DFT results

Calculations on antifluorite magnesium silicide with HSE yield a calculated band gap of 0.57 eV. As measured, Mg2Si (Fm-3m) has a band gap of 0.77 eV (antifluorite, 0 K).

With LAK, we obtain for SnSi$_5$ (I$\bar{4}$m2) (-1.5% (001) biaxial strain) a calculated band gap of 0.76 eV.

Calculations on β-Sn (I41/amd) (at 2 GPa) with r²SCAN yield a calculated band gap of 0.00 eV. Measurements on Sn (I41/amd) at ambient pressure find a band gap of 0 eV (a metal, no gap).

Calculations on InB$_3$N$_4$ (P$\bar{4}$3m) (+1.5% biaxial strain parallel to (001), zero out-of-plane strain) with HSE06@PBE yield a calculated band gap of 4.49 eV.